Task: estimate the PET-OMat-S (machine-learned potential) result for MgSc2V2Cd [Cmmm, #65].
Answer: G_VRH 37.24 GPa, Hill-averaged Young's modulus 91.35 GPa, isotropic Poisson ratio (VRH) 0.227, longitudinal wave velocity of the polycrystalline aggregate 4.787 km/s, speed of sound (shear waves, polycrystal) 2.846 km/s and Debye temperature from elastic wave velocities 346.9 K

Task: estimate the MACE-MPA-0 (machine-learned potential) result for MnSTe [Pca21].
Answer: G_VRH 28.29 GPa, Hill-averaged Young's modulus 66.32 GPa, isotropic Poisson ratio (VRH) 0.172, longitudinal wave velocity of the polycrystalline aggregate 3.508 km/s, speed of sound (shear waves, polycrystal) 2.207 km/s and Debye temperature from elastic wave velocities 264.5 K

Q: What does PET-OMat-S (machine-learned potential) give for Cr4Mo3WN8 [P-3m1, #164]?
A: The G_VRH is 185.4 GPa, the Hill-averaged Young's modulus is 452.6 GPa, the single-crystal elastic constant C11 is 412.3 GPa, the single-crystal elastic constant C12 is 103.1 GPa, the single-crystal elastic constant C13 is 219.8 GPa and the single-crystal elastic constant C33 is 654.7 GPa.

Task: estimate the PET-MAD-S 1.6+D3(BJ) (machine-learned potential) result for BiSb3Te6 [Pm, #6].
Answer: G_VRH 16.37 GPa, Hill-averaged Young's modulus 41.07 GPa and isotropic Poisson ratio (VRH) 0.254
As measured, BiSb3Te6 (alloy, R-3m) has a shear modulus of 20 GPa (ultrasonic pulse-echo). As measured, Bi0.5Sb1.5Te3 (alloy, R-3m) has a Young's modulus of 54.5 GPa (initial sample before powdering, 4 mass% excess Te, ultrasonic) and a Poisson's ratio of 0.24 (polycrystal, zone melted, parallel to growth direction).